| crystal | space group | theory | r2SCAN E_g w/o SOC [eV] | measured |
|---|---|---|---|---|
| C₂₀H₃₆N₆NiS₂ | P-1, no. 2 | r2SCAN | 2.46 | - |
| rubidium tetrathiotungstate (Rb₂WS₄) | Pnma, no. 62 | r2SCAN | 2.20 | - |
| Hf₂Pb₄Sb₂O₁₃ | Imm2, no. 44 | r2SCAN | 1.86 | - |
| Ag₂BaSiO₄ | I-42m, no. 121 | r2SCAN | 1.07 | - |
| Mg₃Se₂S | Immm, no. 71 | r2SCAN | 2.68 | - |
| HgSb₄Se₇ | P-3m1, no. 164 | r2SCAN | 0.17 | - |
| ScVO₈Se₂ | P2₁/c, no. 14 | r2SCAN | 3.03 | - |
| ordered Cs₁.₅Rb₀.₅Po | P-4m2, no. 115 | r2SCAN | 1.78 | - |
| leucophane (BeCaNaSi₂O₆F) | - | r2SCAN | 6.19 | - |
| BaAl2O4 | P6322 | r2SCAN | 4.54 | BaAl2O4 (P63): optical gap = 6.5 eV (roughly, at 10 K, by ultraviolet excitation spectroscopy, on a powder) |
| ZnAgAsO₄ | I-4, no. 82 | r2SCAN | 1.50 | - |
| Ge₃As₂Te₆ | R-3m, no. 166 | r2SCAN | 0.22 | - |
| SnFrSb | P6₃mc, no. 186 | r2SCAN | 0.36 | - |
| SnZnK₂Br₆ | R3, no. 146 | r2SCAN | 2.97 | - |
| BeZnTe₂ | Cm, no. 8 | r2SCAN | 2.15 | - |
| Zr3TiO8 | I-42m | r2SCAN | 3.88 | - |
| ZrAgLiSe₃ | P2₁/m, no. 11 | r2SCAN | 1.12 | - |
| Y₄Te₃Se₂S₂ | C2/m, no. 12 | r2SCAN | 1.64 | - |
| C₁₄H₆Br₂S₄ | P2₁/c, no. 14 | r2SCAN | 1.86 | - |
| GaTlBr₄ | P2₁/c, no. 14 | r2SCAN | 3.96 | - |
| SnBi₃K₃S₈ | R-3m, no. 166 | r2SCAN | 1.44 | - |
| ZrNiPb | F-43m | r2SCAN | 0.46 | - |
| Sr₂BaI₆ | C2/m, no. 12 | r2SCAN | 3.92 | - |
| C₁₃H₂₀O₇ | P2₁, no. 4 | r2SCAN | 4.96 | - |
| Na₃SiTe₃ | P2₁/c, no. 14 | r2SCAN | 2.34 | - |
| In2ZrSe3 | P21/m | r2SCAN | 0.23 | - |
| MgPbNa₂O₄ | P2/m, no. 10 | r2SCAN | 1.93 | - |
| ZnSb2H4F16 | P-1 | r2SCAN | 5.50 | - |
| AlYBa₂O₅ | P2₁/c, no. 14 | r2SCAN | 4.49 | - |
| BaYF5 | C2/c | r2SCAN | 8.16 | - |
| LuHS | P-6m2, no. 187 | r2SCAN | 1.93 | - |
| HfTe₆Cl₆ | Pbcm, no. 57 | r2SCAN | 1.35 | - |